Simulation summary

## YPd4P2 in C2/m, no. 12, Ag dopant on a Pd site (Ag_Pd) (site 2 of 2), 1 in 16
DFT-r2SCAN results
unit-cell parameter a: 4.116 Å
b lattice parameter: 13.25 Å
lattice constant c: 4.127 Å
average distance from the dopant site to its 2 nearest neighbors: 2.536 Å
ΔV_atom/V_atom: 0.682 %

## Zr3AlC2 MAX phase in P63/mmc, Cl substituting for C, 1 in 12
DFT-r2SCAN results
unit-cell parameter a: 3.359 Å
lattice constant c: 19.90 Å
average distance from the dopant site to its 6 nearest neighbors: 2.520 Å
ΔV_atom/V_atom: 1.246 %

## YSc2N3 in P-3m1, no. 164, Al dopant on a Sc site (Al_Sc), 1 in 8
DFT-r2SCAN results
unit-cell parameter a: 3.264 Å
lattice constant c: 7.983 Å
average distance from the dopant site to its 6 nearest neighbors: 2.223 Å
ΔV_atom/V_atom: -1.927 %

## Pd2Au2Cu in C2/m, Cd substituting for Pd (next to 7 Au, 3 Cu and 2 Pd), 25% Cd
DFT-r2SCAN results
unit-cell parameter a: 8.851 Å
b lattice parameter: 4.002 Å
lattice constant c: 8.905 Å
average distance from the dopant site to its 12 nearest neighbors: 2.846 Å
ΔV_atom/V_atom: 2.841 %

## Ba2ZnO3 in C2/c, Rb substituting for Ba (site 1 of 2), 1 in 8
DFT-r2SCAN results
unit-cell parameter a: 5.770 Å
b lattice parameter: 11.46 Å
lattice constant c: 12.71 Å
average distance from the dopant site to its 6 nearest neighbors: 2.918 Å
ΔV_atom/V_atom: 0.411 %

## Hf2SnS2Se4 in P3m1, no. 156
r²SCAN+D3(BJ) results
unit-cell parameter a: 3.731 Å
lattice constant c: 18.34 Å

## Sr2IrCuO6 in I4/m, no. 87
DFT-r2SCAN results
remark: not the ground state
unit-cell parameter a: 5.390 Å
lattice constant c: 8.414 Å

## ScHfIrRh in F-43m, no. 216
DFT-r2SCAN results
unit-cell parameter a: 6.474 Å

## Ir7Co in Fm-3m, no. 225, Mn dopant on a Co site (Mn_Co), 1 in 4
DFT-r2SCAN results
unit-cell parameter a: 7.651 Å
average distance from the dopant site to its 12 nearest neighbors: 2.723 Å
ΔV_atom/V_atom: 0.358 %

## Ir2PdZn4 in I4/mmm, no. 139
DFT-r2SCAN results
unit-cell parameter a: 5.957 Å
lattice constant c: 5.920 Å

## Ba3NiO4 in R-3c, no. 167, As dopant on an O site (As_O) (next to 1 Ni), 1 in 16
DFT-HSE06 results
unit-cell parameter a: 7.940 Å
lattice constant c: 17.03 Å
average nearest-neighbor distance at the doped site: 2.124 Å
ΔV_atom/V_atom: 4.804 %

## bcc gold, Co substitutional (Co_Au), 3.12% Co
DFT-r2SCAN results
unit-cell parameter a: 3.270 Å
average distance from the dopant site to its 8 nearest neighbors: 2.752 Å
ΔV_atom/V_atom: -0.837 %

## WIr3 in Pm-3m, no. 221
DFT-r2SCAN results
unit-cell parameter a: 3.877 Å
calculated density: 21.67 g cm⁻³
average nearest-neighbor distance: 2.742 Å
separation of the closest pair of atoms: 2.742 Å

## tetragonal Nb4N3, Mn dopant on a Nb site (Mn_Nb) (5-fold site), 1 in 20
DFT-r2SCAN results
unit-cell parameter a: 4.393 Å
lattice constant c: 8.606 Å
average distance from the dopant site to its 5 nearest neighbors: 2.217 Å
ΔV_atom/V_atom: -0.258 %

## Ga5AlP2As4 in Pmm2
DFT-r2SCAN results
unit-cell parameter a: 3.959 Å
b lattice parameter: 3.959 Å
lattice constant c: 16.77 Å

## GeSiC in P1, no. 1
DFT-r2SCAN results
unit-cell parameter a: 3.364 Å
b lattice parameter: 6.095 Å
lattice constant c: 8.996 Å

## Co2ZnSi in Fm-3m, no. 225, Sb dopant on a Si site (Sb_Si), 1 in 8
DFT-PBEsol results
unit-cell parameter a: 5.606 Å
average distance from the dopant site to its 8 nearest neighbors: 2.499 Å
ΔV_atom/V_atom: 2.747 %

## B2NAs in C2
r²SCAN+D3(BJ) results
unit-cell parameter a: 17.88 Å
b lattice parameter: 4.859 Å
lattice constant c: 5.358 Å
calculated density: 3.184 g cm⁻³
average nearest-neighbor distance: 1.587 Å
cell angle beta (conventional cell): 97.63 deg

## CuIrS2 in P21/m, no. 11
DFT-PBEsol results
unit-cell parameter a: 6.169 Å
b lattice parameter: 3.559 Å
lattice constant c: 6.837 Å

## gadolinium tantalate (GdTaO4) in P2/c, no. 13, C dopant on an O site (C_O) (4-fold site), 1 in 16
DFT-PBEsol results
unit-cell parameter a: 5.049 Å
b lattice parameter: 5.511 Å
lattice constant c: 5.471 Å
average nearest-neighbor distance at the doped site: 1.579 Å
ΔV_atom/V_atom: 1.301 %

## Nb2Ir2In in P4/mbm, no. 127
DFT-r2SCAN results
unit-cell parameter a: 7.708 Å
lattice constant c: 2.939 Å

## SrMg4Ge3 in P4/mmm, Ba substituting for Sr, 1 in 4
DFT-r2SCAN results
unit-cell parameter a: 4.562 Å
lattice constant c: 8.764 Å
average distance from the dopant site to its 16 nearest neighbors: 3.553 Å
ΔV_atom/V_atom: 0.932 %

## B7N5P2 in R3m
DFT-PBEsol results
unit-cell parameter a: 2.717 Å
lattice constant c: 48.15 Å

## LaPd2Ga in R-3m, no. 166, In dopant on a Ga site (In_Ga), 1 in 8
DFT-r2SCAN results
unit-cell parameter a: 4.447 Å
lattice constant c: 14.68 Å
average distance from the dopant site to its 6 nearest neighbors: 2.717 Å
ΔV_atom/V_atom: 1.050 %

## NaAgN2O4 in Fdd2, no. 43
DFT-PBEsol results
unit-cell parameter a: 7.693 Å
b lattice parameter: 11.08 Å
lattice constant c: 10.49 Å
calculated density: 3.312 g cm⁻³
average nearest-neighbor distance: 1.516 Å
separation of the closest pair of atoms: 1.261 Å
experiment: a = 7.913, b = 10.857, c = 10.721 Å (diffraction, on the paper's own axes), density = 3.26 g/cm³ (II, 298 K)

## Ba3SeO6 in R-3
DFT-r2SCAN results
unit-cell parameter a: 6.129 Å
lattice constant c: 14.60 Å

## In5AlP3Sb3 in Cm, no. 8
DFT-r2SCAN results
unit-cell parameter a: 14.42 Å
b lattice parameter: 4.364 Å
lattice constant c: 12.32 Å

## TaW3N4 in Pmm2, no. 25, Mo dopant on a W site (Mo_W) (site 2 of 3), 1 in 12
DFT-r2SCAN results
unit-cell parameter a: 2.875 Å
b lattice parameter: 2.882 Å
lattice constant c: 9.964 Å
average distance from the dopant site to its 6 nearest neighbors: 2.227 Å
ΔV_atom/V_atom: -0.016 %

## La2I5 in P21/m, no. 11
DFT-r2SCAN results
unit-cell parameter a: 8.803 Å
b lattice parameter: 4.413 Å
lattice constant c: 14.97 Å
calculated density: 5.208 g cm⁻³
average nearest-neighbor distance: 3.263 Å
cell angle beta (conventional cell): 90.49 deg
experiment: a = 8.618, b = 4.404, c = 14.58 Å (single crystal, 293 K, single-crystal X-ray diffraction, on the paper's own axes)

## Y2AuZn5 in P21/m, Al substituting for Zn (6-fold site), 1 in 20
DFT-PBEsol results
unit-cell parameter a: 4.155 Å
b lattice parameter: 8.894 Å
lattice constant c: 8.232 Å
average distance from the dopant site to its 6 nearest neighbors: 2.618 Å
ΔV_atom/V_atom: 0.369 %

## Sn5TeSe5 in P-1, no. 2
DFT-r2SCAN results
unit-cell parameter a: 5.955 Å
b lattice parameter: 7.208 Å
lattice constant c: 8.529 Å

## CaGa2As2O7 in R32, no. 155, S dopant on an O site (S_O) (2-fold site), 4.76% S
DFT-HSE06 results
unit-cell parameter a: 5.188 Å
lattice constant c: 24.46 Å
average distance from the dopant site to its 2 nearest neighbors: 2.198 Å
ΔV_atom/V_atom: 3.203 %